Calculated properties

HSE06 predicts that MgSnSb2 (I-42d) has a calculated minimum direct energy gap of 1.03 eV and a calculated fundamental gap including spin–orbit effects of 0.81 eV.
r2SCAN gives the (110) surface of chalcopyrite ZnSnAs2 (I-42d) (remark: on (110), C next to Sn, H to As) a dissociation barrier of adsorbed CH₄ (r2SCAN) of 1.49 eV, an energy barrier for dissociating gaseous CH₄ on the surface (r²SCAN) of 1.402 eV, a r2SCAN dissociative adsorption energy of CH₄ (adjacent fragments) of -0.21 eV and a CH₄ dissociation TS energy (r2SCAN) of 1.40 eV.
r2SCAN gives the (0001) Pd₁₂PtCu₆ surface (R3̄) (remark: on (0001), next to Cu and Pd) a r2SCAN dissociative adsorption energy of H₂O (adjacent fragments) of -0.46 eV.
r²SCAN+rVV10 predicts that the (0001) MgGeTeO₆ surface (P312) (remark: may be polar) has an E_surf of 2.5 J m-2.
r²SCAN+rVV10 predicts that the (203) CuAl₅ surface (P4/mmm) has a work function of 4.2 eV.
r2SCAN predicts that WNi₃ (Pmmn) has an enthalpy of formation of -0.1 eV atom⁻¹.
Experimentally, ZrSi2 (Cmcm) has a formation enthalpy of -159.41 kJ/mol (298 K). PBEsol predicts that C49 ZrSi₂ has an enthalpy of formation of -0.8 eV atom⁻¹.
HSE06 predicts that Mg(SCN)₂ (C2/c) has a net magnetization of 0.0 μ_B/atom.
r²SCAN+rVV10 predicts that Zr₄GaN₂ (Cmcm) has a modulus of rigidity (G) of 102 GPa and an E-modulus of 258 GPa.
r²SCAN+rVV10 predicts that AgCuCdSnSe4 (I-4) has an energy relative to the most stable decomposition products of 10 meV/atom and a cohesive energy of 3.28 eV atom⁻¹.
r²SCAN+U gives NiTiTeO₆ (P4₂nm) a net magnetization of 0.0 μ_B/atom.
r2SCAN gives a dilute Hf solute in Ti₂CN (P4/mmm) a Hf solution enthalpy of -1.93 eV, an enthalpy of dissolution per Hf atom at saturation of 0.30 eV and a ΔV per Hf atom of 5.1 Å³.
r2SCAN predicts that He at an interstitial site (Heᵢ) in Zr₃Al₃C₅ (P6₃/mmc) has a binding energy for single-He insertion of -2.06 eV, a lattice volume expansion due to a single helium interstitial of 3.3 Å³ and a change in total magnetic moment of the cell on adding one He atom of 0.00 μB.
r2SCAN predicts that Mg3SbN (Pm-3m) has a V/N of 16 Å^3/atom.
r2SCAN predicts that Hf2Te (C2/m) has an enthalpy of formation of -0.6 eV atom⁻¹.
derived from a search for surface states (r²SCAN) predicts that scheelite-type BaWO₄ has a semilocal E_g(surface)/E_g(bulk) of 98 %.
PBEsol gives the (101) W₃Cr₅ surface (Amm2) (NM calculation) an E_surf of 3.6 J m-2.
As measured, Sr2MnGaO5 (Ima2) has a volume of 13.46 Å³/atom (diffraction). r2SCAN predicts that brownmillerite Sr₂MnGaO₅ has a V/N of 13 Å^3/atom.
In the lab, SrO (Fm-3m) shows a volume of 17.01 Å³/atom (diffraction). r²SCAN0 gives rock-salt SrO (Fm3̄m) a V/N of 17 Å^3/atom.
r2SCAN gives the (100) Pb₂Ti₃O₈ surface (C2/m) a valence band maximum below the vacuum level of 5.1 eV.
In the lab, SnSe (Pnma) shows a smallest direct gap of 1.05 eV (orthorhombic layered Pmcn, 300 K, polarised white-light reflection/transmission) and a band gap of 0.9 eV (orthorhombic). HSE06 gives alpha-SnSe a calculated minimum direct energy gap of 1.08 eV and a calculated fundamental gap including spin–orbit effects of 0.90 eV.
r²SCAN+rVV10 gives the (01-18) surface of Er4Sb3Se (R-3m) a work function of 3.6 eV.
r2SCAN predicts that Tb2Zr2O7 (Fd-3m) has a crystallographic density D_x of 7.00 g/cm3 and an energy relative to the most stable decomposition products of 41 meV/atom.
r2SCAN gives Ti₆GaGe (P6̄m2) an enthalpy of formation of -0.4 eV atom⁻¹.